DFT results

CaAsP (Pm) by DFT (PBEsol) (remark: doubtful: the cells may differ in a second way, such as a distortion that only some of them made, so their differences needn't come from the stated change) -> Hill-averaged shear modulus GH 26.32 GPa, modulus of elasticity (Hill average) 67.54 GPa, mixing energy relative to CaAs₂ and CaP₂ in the P21/m structure 24.57 meV per atom
Hf2 Ir9 Zr1 (P4/mmm, #123) by PET-OMat-S (machine-learned potential) -> Hill-averaged shear modulus GH 155.9 GPa, modulus of elasticity (Hill average) 391.8 GPa, C11 410.3 GPa, C12 196.0 GPa, C13 196.5 GPa, C33 411.3 GPa
Ga2 Pt3 Sr1 (P6/mmm, #191) by DFT (r2SCAN) -> Hill-averaged shear modulus GH 68.45 GPa, modulus of elasticity (Hill average) 176.9 GPa, C11 226.7 GPa, C12 80.77 GPa, C13 101.3 GPa, C33 267.8 GPa
Ta1 V1 W4 (P4/mmm, #123) by MACE-MPA-0 (machine-learned potential) -> Hill-averaged shear modulus GH 107.6 GPa, modulus of elasticity (Hill average) 290.3 GPa, C11 516.3 GPa, C12 211.6 GPa, C13 225.3 GPa, C33 531.1 GPa
CaYPTe (R3m) by DFT (r2SCAN) -> Hill-averaged shear modulus GH 40.78 GPa, modulus of elasticity (Hill average) 99.44 GPa, C11 114.5 GPa, C12 29.68 GPa, C13 35.24 GPa, C33 102.5 GPa
Ag1 Au1 Sb2 Sn2 (P4̄m2, #115) by DFT (PBEsol) -> Hill-averaged shear modulus GH 6.86 GPa, modulus of elasticity (Hill average) 19.94 GPa, mixing energy relative to AgSnSb and AuSnSb in the F4̄3m structure 0.987 meV per atom, Poisson's ratio (Voigt–Reuss–Hill average) 0.453, polycrystalline P-wave velocity 3.064 km/s, transverse acoustic velocity vT in polycrystalline form 0.896 km/s
Cd1 Ge1 Hg1 P4 Si1 (I4̄, #82) by hybrid DFT (HSE06) -> Hill-averaged shear modulus GH 43.40 GPa, modulus of elasticity (Hill average) 110.1 GPa, C11 122.7 GPa, C12 58.16 GPa, C13 61.07 GPa, C33 108.9 GPa
Al3 As2 Ga1 In1 P3 (Cm, #8) by PET-MAD-S 1.6 (machine-learned potential) -> Hill-averaged shear modulus GH 40.41 GPa, modulus of elasticity (Hill average) 101.8 GPa, frequency of the highest optical mode at Γ in the computed cell 430.7 cm⁻¹, mixing energy relative to InAl₄P₃As₂ and InGa₄P₃As₂ in the Imm2 structure 3.091 meV per atom, Poisson's ratio (Voigt–Reuss–Hill average) 0.260, Vickers hardness HV from an empirical formula 6.102 GPa
Al4 Cu1 Ni1 Pt4 Ru6 (I4/mmm, #139) by PET-OMat-S (machine-learned potential) -> Hill-averaged shear modulus GH 105.6 GPa, modulus of elasticity (Hill average) 270.7 GPa, frequency of the highest optical mode at Γ in the computed cell 360.0 cm⁻¹, mixing energy relative to Ru₃Pt₂NiAl₂ and Ru₃Pt₂CuAl₂ in the P4/mmm structure -1.105 meV per atom, Poisson's ratio (Voigt–Reuss–Hill average) 0.282, polycrystalline P-wave velocity 5.366 km/s
half-Heusler NbCoGe by hybrid DFT (HSE06) -> Hill-averaged shear modulus GH 115.0 GPa, modulus of elasticity (Hill average) 290.8 GPa, C11 362.8 GPa, C12 127.1 GPa, C44 113.1 GPa, Poisson's ratio (Voigt–Reuss–Hill average) 0.264
Mg4Pd5Au4 (C2/m) by PET-OMAD-S (machine-learned potential) -> Hill-averaged shear modulus GH 44.14 GPa, modulus of elasticity (Hill average) 118.6 GPa, Poisson's ratio (Voigt–Reuss–Hill average) 0.343
La6 P1 Sb5 (C2/m, #12) by MACE-MPA-0 (machine-learned potential) -> Hill-averaged shear modulus GH 31.67 GPa, modulus of elasticity (Hill average) 78.78 GPa, Poisson's ratio (Voigt–Reuss–Hill average) 0.244, polycrystalline P-wave velocity 3.945 km/s, transverse acoustic velocity vT in polycrystalline form 2.296 km/s, θD^el 234.2 K
Al1 Ga4 In3 P6 Sb2 (Pm, #6) by PET-OMat-S (machine-learned potential) -> Hill-averaged shear modulus GH 32.62 GPa, modulus of elasticity (Hill average) 82.66 GPa, frequency of the highest optical mode at Γ in the computed cell 400.9 cm⁻¹, mixing energy relative to In₂Ga₂P₃Sb and Al₂Ga₂P₃Sb in the R3m structure 1.521 meV per atom, Poisson's ratio (Voigt–Reuss–Hill average) 0.267, Vickers hardness HV from an empirical formula 4.926 GPa
LiAg2Cl3 (I4/mmm) by DFT (PBEsol) -> Hill-averaged shear modulus GH 8.07 GPa, modulus of elasticity (Hill average) 22.97 GPa, C11 64.92 GPa, C12 47.82 GPa, C13 37.22 GPa, C33 69.32 GPa
Ba1 Cu1 Ga1 Pd1 (R3m, #160) by MACE-MPA-0 (machine-learned potential) -> Hill-averaged shear modulus GH 18.96 GPa, modulus of elasticity (Hill average) 49.74 GPa, C11 94.04 GPa, C12 45.25 GPa, C13 14.75 GPa, C33 71.69 GPa
NbWPtAl3 (R3m) by DFT (PBEsol) -> Hill-averaged shear modulus GH 124.0 GPa, modulus of elasticity (Hill average) 306.9 GPa, mixing energy relative to W₂PtAl₃ and Nb₂PtAl₃ in the R3̄m structure -29.98 meV per atom, Poisson's ratio (Voigt–Reuss–Hill average) 0.238, polycrystalline P-wave velocity 5.935 km/s, transverse acoustic velocity vT in polycrystalline form 3.481 km/s
La3InGe (Fmmm) by PET-MAD-S 1.6 (machine-learned potential) -> Hill-averaged shear modulus GH 25.63 GPa, modulus of elasticity (Hill average) 66.34 GPa, frequency of the highest optical mode at Γ in the computed cell 172.9 cm⁻¹, Poisson's ratio (Voigt–Reuss–Hill average) 0.294, polycrystalline P-wave velocity 3.602 km/s, transverse acoustic velocity vT in polycrystalline form 1.945 km/s
Au4 Ba1 Ca2 In4 Sr1 (C2/m, #12) by MACE-MPA-0 (machine-learned potential) -> Hill-averaged shear modulus GH 18.18 GPa, modulus of elasticity (Hill average) 47.15 GPa, frequency of the highest optical mode at Γ in the computed cell 169.6 cm⁻¹, mixing energy relative to SrCaAu₂In₂ and BaCaAu₂In₂ in the P3̄m1 structure 3.439 meV per atom, Poisson's ratio (Voigt–Reuss–Hill average) 0.297, polycrystalline P-wave velocity 2.830 km/s
GaAlO3 (R3c) by DFT (r2SCAN) -> Hill-averaged shear modulus GH 134.1 GPa, modulus of elasticity (Hill average) 340.4 GPa, C11 460.2 GPa, C12 176.5 GPa, C13 128.9 GPa, C33 426.4 GPa
La3 Nb1 O7 (C222₁, #20) by DFT (PBEsol) -> Hill-averaged shear modulus GH 62.44 GPa, modulus of elasticity (Hill average) 157.7 GPa, Poisson's ratio (Voigt–Reuss–Hill average) 0.263; vs measured: La3 Nb1 O7 (Pnma): Poisson's ratio = 0.267 (polycrystal, 97.3% dense, ultrasonic pulse-echo)
GdBiO4 (P21/c) by DFT (r2SCAN) -> Hill-averaged shear modulus GH 58.87 GPa, modulus of elasticity (Hill average) 153.3 GPa, highest spin moment of any atom 6.917 Bohr magnetons, Poisson's ratio (Voigt–Reuss–Hill average) 0.302, polycrystalline P-wave velocity 4.898 km/s, transverse acoustic velocity vT in polycrystalline form 2.610 km/s
Au7 Pt1 Ti1 (Imm2, #44) by SevenNet-0 (machine-learned potential) (remark: doubtful: it relaxed to a cell whose proportions differ from the given one's by over 8%) -> Hill-averaged shear modulus GH 15.84 GPa, modulus of elasticity (Hill average) 45.83 GPa, frequency of the highest optical mode at Γ in the computed cell 140.6 cm⁻¹, mixing energy relative to TiPt₈ and TiAu₈ in the I4/mmm structure -1.595 meV per atom, Poisson's ratio (Voigt–Reuss–Hill average) 0.447, polycrystalline P-wave velocity 3.104 km/s
Au1 In2 La3 Mg3 (P6̄2m, #189) by PET-OMat-S (machine-learned potential) -> Hill-averaged shear modulus GH 20.38 GPa, modulus of elasticity (Hill average) 53.59 GPa, C11 66.37 GPa, C12 32.28 GPa, C13 42.43 GPa, C33 69.03 GPa
Cu12 W2 Zn1 (C2/m, #12) by PET-OMat-S (machine-learned potential) -> Hill-averaged shear modulus GH 46.79 GPa, modulus of elasticity (Hill average) 127.2 GPa, frequency of the highest optical mode at Γ in the computed cell 256.4 cm⁻¹, mixing energy relative to WCu₄ and ZnCu₄ in the R3̄m structure 21.30 meV per atom, Poisson's ratio (Voigt–Reuss–Hill average) 0.359, polycrystalline P-wave velocity 4.541 km/s